Simulation summary

In experiments on NaBiS2 (alloy, Fm-3m), the band gap is 1.4 eV (nanostructure, optical absorption). With PBE0, we obtain for NaBiS2 (space group R-3m) (at 4.5 GPa) a calculated minimum direct energy gap of 2.822 eV.
With DFT-r2SCAN, we obtain for ordered Zr₀.₅Ti₀.₅N (space group P4/mmm, #123) (at p = 6 GPa) a N(E) within ~0.2 eV of EF of 0.407 states/eV per atom and a mean Fermi velocity ⟨vF⟩ of 7.414 10⁵ m/s.